CdSiN<sub>2</sub> (Pna2<sub>1</sub>, #33)
functional: SevenNet-0 (machine-learned potential)
atomic volume: 12.2 Å3/atom

Cd8Te3Se4S (Cm)
functional: SevenNet-l3i5 (machine-learned potential)
atomic volume: 31.7 Å3/atom

iron tetraphosphide (C222<sub>1</sub>, #20)
functional: r2SCAN meta-GGA
atomic volume: 14.1 Å3/atom
measured: volume = 14.13 Å³/atom (diffraction)

MgScZn<sub>3</sub> (Cmcm, #63)
functional: DFT (PBEsol)
atomic volume: 17.0 Å3/atom

Mg<sub>4</sub>Pt<sub>2</sub>InAl (P-6m2, #187)
functional: r2SCAN meta-GGA
atomic volume: 18.7 Å3/atom

KRhSeS (C2/m, #12)
functional: DFT (PBEsol)
atomic volume: 21.1 Å3/atom

wurtzite GaSb (P63mc)
functional: DFT (PBEsol)
atomic volume: 28.5 Å3/atom

U2Pd2Sn (P4/mbm)
functional: PET-OMat-S (machine-learned potential)
atomic volume: 22.3 Å3/atom

YbAgGe (P-62m)
functional: HSE12
atomic volume: 21.8 Å3/atom
measured: volume = 19.81 Å³/atom (diffraction)

MoWFe4Pt6 (I4/mmm)
functional: EAM (force field)
atomic volume: 13.9 Å3/atom

Bi4Sb2S2Te7 (P1)
functional: rVV10
atomic volume: 33.5 Å3/atom

CaYAgAl (F-43m)
functional: DFT (PBEsol)
atomic volume: 23.7 Å3/atom

Hf4CN3 (P-3m1)
functional: r²SCAN+D3(BJ)-ATM
atomic volume: 11.8 Å3/atom

W3Mo2 (R-3m)
functional: EAM (force field)
atomic volume: 15.9 Å3/atom

Ni<sub>10</sub>Au<sub>2</sub>In<sub>3</sub>Co (Pmmm, #47)
functional: r2SCAN meta-GGA
atomic volume: 13.1 Å3/atom

W<sub>5</sub>S<sub>7</sub>Se<sub>3</sub> (Cm, #8)
functional: PET-OMat-S+D3(BJ) (machine-learned potential)
atomic volume: 18.3 Å3/atom

Au6Sn2BiSb3 (Amm2)
functional: DFT (PBEsol)
atomic volume: 23.0 Å3/atom

Sb<sub>2</sub>SnSe<sub>5</sub> (P1, #1)
functional: SevenNet-l3i5+D3(BJ) (machine-learned potential)
atomic volume: 31.3 Å3/atom

LaRhNiSi<sub>2</sub> (P4/nmm, #129)
functional: r2SCAN meta-GGA
atomic volume: 16.7 Å3/atom

Al3GaAs4 (P-43m)
functional: DFT-LDA
atomic volume: 22.4 Å3/atom

La<sub>8</sub>Pd<sub>2</sub>Se<sub>2</sub>SO<sub>3</sub> (C2/m, #12)
functional: MACE-MPA-0 (machine-learned potential)
atomic volume: 23.4 Å3/atom

AgAu3Al2 (Amm2)
functional: DFT (PBEsol)
atomic volume: 16.1 Å3/atom

BaHBrCl (Pm, #6)
functional: DFT (PBEsol)
atomic volume: 25.8 Å3/atom

chalcopyrite cadmium germanium phosphide
functional: DFT (PBEsol)
atomic volume: 22.2 Å3/atom
measured: volume = 22.15 Å³/atom (diffraction)